Calculated properties

[DFT-r2SCAN] Au3Cu in No. 221, Cr_Au defect, substitution level 1/24: lattice constant a = 4.006 angstrom, ⟨d⟩ from the doped site to its 12 NNs = 2.804 angstrom, change in average atomic volume = -0.458 %
[DFT-PBEsol] Au2RhSc3(110) surface in No. 123, 9.3 Å slab: work function Φ = 3.68 eV
[DFT-HSE06] AgCu4In in No. 216: electronic DOS in a window of about ±0.4 eV centered on the Fermi energy = 0.281 states/eV per atom
[DFT-HSE06] Au2PdSn4(010) surface in No. 12, 6.3 Å slab (remark: doubtful: it includes the strain energy of another functional's geometry): surface energy σ = 0.76 J m⁻²
[r2SCAN+D3(BJ)] CdKN3O6 in No. 146, Sr_K defect, substitution level 1/4: theoretical widest gap in the density of states around E_F = 2.175 eV, theoretical energy gap between occupied and unoccupied states = 0.000 eV
[DFT-PBEsol] Hf6Ir5Rh in No. 2, neutral Hf_i defect, vs. pure elements, 24 atoms/cell: E_form = 5.28 eV
[DFT-HSE06] Ti2PdN in P63/mmc, neutral N vacancy, 32-atom cell: electronic DOS in a window of about ±0.4 eV centered on the Fermi energy = 0.586 states/eV per atom
[SOGGA] CIn2NV4 in No. 164, O_C defect, substitution level 1/4: electronic DOS in a window of about ±0.4 eV centered on the Fermi energy = 0.825 states/eV per atom
[HSE12] Ba5Cr5O14 in No. 164 (remark: not the ground state): theoretical energy gap between occupied and unoccupied states = 2.179 eV, largest on-site spin moment = 2.813 μ_B [experimental value: ordered moment 2.1 μB (5-layer polytype, for Cr, 5 K, neutron powder diffraction)]
[DFT-PBEsol] KNaZnO2 in C2/c, (001) surface, 6.7 Å film: theoretical minimum direct band gap = 1.701 eV
[HISS] AuGaTe3(010) surface in No. 2, 19.2 Å slab (remark: doubtful: it includes the strain energy of another functional's geometry): surface energy σ = 0.14 J m⁻²
[HSE06+D3(BJ)] FGaS in No. 156, nanosheet, 1L nanosheet (remark: doubtful: it includes the strain energy of another functional's geometry): E_f = -1.47 eV per atom
[DFT-HSE06] WCo2Al in P4/mmm, (110) surface, 9.6 Å film: work function Φ = 4.70 eV
[HSEsol] Li2ZrO3 in Cmmm, (010) surface, 9.5 Å film: theoretical minimum direct band gap = 5.739 eV [experimental value: bulk Li2ZrO3 (C2/c): smallest direct gap 5.5 eV (powder, UV-vis diffuse reflectance)]
[DFT-r2SCAN] Cs2TcBr6 in Fm-3m, (110) surface, 14.8 Å film: surface energy σ = 0.13 J m⁻²
[HISS] Al2Ga2NP3 in No. 156: theoretical widest gap in the density of states around E_F = 1.427 eV, theoretical energy gap between occupied and unoccupied states = 1.427 eV